Crystal	Symmetry	System	Theory	Calculated bandgap [eV]	expt.
BeCdSn2P4	I-4, no. 82	(100) facet, 5.7 Å film	PBE	0.87	-
Al5P2As3	I-4m2, no. 119	(100) facet, 4.0 Å film	r2SCAN+D4	2.38	-
MgZnO2	P3m1	(11-20) surface, 8.2 Å film	HSE06@PBE	3.90	MgZnO2 (alloy, P63mc): band gap = 4.5 eV (film)
AlGaAs2	P4/mmm, no. 123	(110) facet, 13.4 Å film	SCAN	0.00	-
rubidium tantalate	P4mm, no. 99	-	PBE	2.31	-
YInN2	P4/mmm, no. 123	-	vdW-DF-cx	0.00	-
MnFe2	P-3m1, no. 164	(0001) facet, 4.8 Å film	PBE	0.00	-
HfZrTi4N6	Pm, no. 6	-	PBEsol	0.00	-
CaMgC4	Cm, no. 8	(010) facet, 3.7 Å film	HSE06@PBE	4.67	-
AlAs	-	(110) film, about 10 Å thick	HSE06+D3(BJ)	1.44	-
SnSiO4	I-4, no. 82	(100) facet, 13.1 Å film	HSEsol	4.19	-
platinum digermanide	Pnnm, no. 58	(010) facet, 12.6 Å film	rSCAN	0.00	bulk PtGe2 (Pnnm): band gap = 0 eV (metallic, no gap)